Calculated properties

| formula | space group | system | method | remark | result | measured |
|---|---|---|---|---|---|---|
| Ga3BP4 | No. 160 | uniaxial ε_[0001] = +2%, ε_⊥ = 0 | DFT (r2SCAN) | - | lowest zone-centre optic mode frequency (negative when imaginary) 74.68 cm⁻¹ | - |
| NbIr | No. 65 | - | HSE12s | - | mean atomic volume 15.6 A^3/atom | NbIr (P4/mmm): volume 15.67 Å³/atom (diffraction) |
| Sr2GaTaO6 | C2/m | - | DFT (PBEsol) | - | average distance from the Ga site to its 6 nearest neighbors 1.982 angstrom | - |
| SrZn2GaSi | No. 107 | - | MACE-MPA-0 (machine-learned potential) | - | mean atomic volume 20.1 A^3/atom | - |
| Na2AcYS4 | P2/m | at 3 GPa | PET-MAD-S 1.6 (machine-learned potential) | without LO-TO splitting | ω_max(Γ) 309 cm⁻¹ | - |
| Zr2Ag3 | No. 129 | - | MACE-MPA-0 (machine-learned potential) | - | C11 96.04 GPa; C12 110.8 GPa; C13 102.9 GPa; C33 128.4 GPa; C44 56.70 GPa | - |
| orthorhombic OsB2 | Pmmn | +1% biaxial strain in the (001) plane | TPSS | - | calculated band gap E_g 0.00 eV | unstrained OsB2 (Pmmn): band gap 0 eV (a metal, no gap) |
| Ga9NAs8 | No. 157 | (10-10)-plane biaxial strain: +2.4%, cell clamped out of plane | DFT (r2SCAN) | doubtful: differences from other cells or methods may come from unequal k-meshes, smearings or other settings; without LO-TO splitting | ω_max(Γ) 441 cm⁻¹ | - |
| hexagonal β-CuCNS | - | - | WC | - | calculated direct gap E_g,dir 2.463 eV | CuCNS (rhombohedral beta-CuCNS, R3m): smallest direct gap 3.84 eV (film, UV-vis absorption) |
| Ba2SrCl6 | No. 189 | applied [1-100]–[0001] shear of +4.5% | hybrid DFT (HSE06) | - | calculated direct gap E_g,dir 5.558 eV | - |
| Sr2SeH2 | I4/mmm | - | DFT (PBEsol) | - | effective mass of electrons 0.40 mₑ | - |
| Hf2MoN3 | Immm | - | PET-OMat-S (machine-learned potential) | - | lowest zone-centre optic mode frequency (negative when imaginary) -133.2 cm⁻¹ | - |
| ZnPSe2S | P-1 | - | r²SCAN+D3(BJ) | - | Γ-point frequency of the computational cell's topmost phonon branch 553.0 cm⁻¹; enthalpy of mixing ΔH_mix from the R-3 end members ZnPS3 and ZnPSe3 3.517 meV/atom | - |
| CuCOBr | No. 31 | - | rVV10 | without LO-TO splitting | ω_max(Γ) 2054 cm⁻¹ | - |
| ordered CuIn0.5Ga0.5Se0.5Te1.5 | No. 1 | P = 6 GPa | DFT (PBEsol) | without LO-TO splitting | ω_max(Γ) 252 cm⁻¹ | - |
| Be2Zn3SSe4 | R3m | at 4 GPa | DFT (PBEsol) | - | lowest zone-centre optic mode frequency (negative when imaginary) 39.20 cm⁻¹; average electronic part of the relative permittivity 6.586; directionally averaged long-wavelength refractive index 2.566; n_e − n_o 0.023 | - |
| ZnBe4Se2Te3 | No. 119 | - | r²SCAN+rVV10+SOC | - | calculated direct gap E_g,dir 1.744 eV | - |
| MgCu2GeSe4 | No. 121 | uniaxial ε_[001] = +3%, ε_⊥ = 0 | evGW0@r²SCAN | - | calculated band gap E_g 0.74 eV | - |
| NiAl2 | Cmcm | - | hybrid DFT (HSE06) | - | formation energy from the elements -0.38 eV/atom | - |
| Zn2CdS2Se | No. 36 | - | DFT (PBEsol) | - | static k value 9.8 | - |
| ordered SrPdMnSi0.5Ge1.5 | No. 5 | - | HISS | - | magnetization M 0.88 μB per atom | - |
| InGa3N3As | No. 8 | - | DFT (r2SCAN) | - | min. As–1NN distance 2.332 angstrom; longest As bond length in the first coordination shell 2.540 angstrom | - |
| In7N3Sb4 | No. 146 | - | DFT (PBEsol) | - | lowest zone-centre optic mode frequency (negative when imaginary) 39.47 cm⁻¹ | - |
| LiSnAs | R-3m | -3% biaxial strain in the (10-10) plane | LAK | - | strain energy 7.248 meV/atom; half-trace of the in-plane stress tensor (compression negative) -1.696 GPa | - |
| ordered Mg0.5Cd0.5S0.25Se0.5Te0.25 | No. 38 | - | DFT (PBEsol) | - | calculated band gap E_g 0.99 eV | - |
| I2Br | No. 5 | - | DFT-LDA | doubtful: it relaxed to a cell whose proportions differ from the given one's by over 8% | mean atomic volume 35.7 A^3/atom | - |
| Ca6SnO8 | No. 225 | - | DFT (r2SCAN) | - | effective mass of electrons 0.42 mₑ | - |
| LiScO2 | No. 122 | - | HSE06+BSE | - | E_B of the lowest-lying direct exciton 1.113 eV; first bright exciton energy E_X 5.409 eV; index of refraction n at a wavelength of 589 nm accounting for electron-hole attraction 1.925 | - |
| ordered Sc0.25Ga0.25Al0.5N | No. 10 | - | hybrid DFT (HSE06) | - | mean atomic volume 9.3 A^3/atom | - |
| ordered Lu2S2Te0.5Se0.5 | No. 12 | - | DFT (PBEsol) | - | polycrystalline shear modulus in the Voigt-Reuss-Hill approximation 29.77 GPa; aggregate Young's modulus Y (VRH) 75.28 GPa; Γ-point frequency of the computational cell's topmost phonon branch 330.3 cm⁻¹; enthalpy of mixing ΔH_mix from the Immm end members Lu2S2Se and Lu2S2Te 11.98 meV/atom; isotropic Poisson ratio (VRH) 0.264; longitudinal sound speed in the polycrystalline material 3.751 km/s | - |
| Ca2PdO4 | No. 65 | - | hybrid DFT (HSE06) | - | formation energy from the elements -1.95 eV/atom | - |
| Ca2PdPtGe6 | No. 38 | - | DFT (PBEsol) | - | ρ_calc 6.947 g/cm3; mean nearest-neighbour (NN) spacing 2.606 angstrom; cell parameter a 6.205 angstrom; cell length b 6.240 angstrom; lattice parameter c 10.09 angstrom; average distance between Ca and its 17 nearest neighbours 3.361 angstrom | - |